When MnP-type ZrTe [Pnma] is calculated with DFT-PBE, the volume is 24.8 Å³ per atom. In experiments on ZrTe (Pnma), the volume is 24.20 Å³/atom (293 K, diffraction).

When Cd5ZnP2BiAs [Amm2] is calculated with PET-OMat-S (machine-learned potential), the volume is 26.7 Å³ per atom.

We ran Stillinger-Weber (force field) on cubic CdHg3Te4 [P-43m] and found that its volume is 33.8 Å³ per atom.

We ran PBE+D3 on orthorhombic Ba2Sr3CdO6 [Pmm2] and found that its volume is 17.8 Å³ per atom.

When monoclinic TiGeSi [C2/c] is calculated with PET-OMat-S (machine-learned potential), the volume is 15.2 Å³ per atom.

We ran PET-MAD-S 1.6 (machine-learned potential) on cubic gallium antimonide and found that its volume is 28.9 Å³ per atom.

We ran PET-MAD-S 1.6 (machine-learned potential) on rhombohedral InGaNAs [R3m] and found that its volume is 19.0 Å³ per atom.

We ran DFT-PBEsol on orthorhombic BaSrTe4O12 [Amm2] and found that its volume is 14.4 Å³ per atom.

We ran MACE-MPA-0 (machine-learned potential) on orthorhombic CoZn4O5 [Immm] and found that its volume is 10.2 Å³ per atom.

When monoclinic CdSnSi2O6 [C2/c] is calculated with DFT-PBEsol, the volume is 12.8 Å³ per atom.

We ran DFT-PBEsol on hexagonal Ca3Ag3AsP2 [P-62c] and found that its volume is 19.6 Å³ per atom.

We ran DFT-PBEsol on cubic Nb6AlIr [Pm-3] and found that its volume is 16.8 Å³ per atom.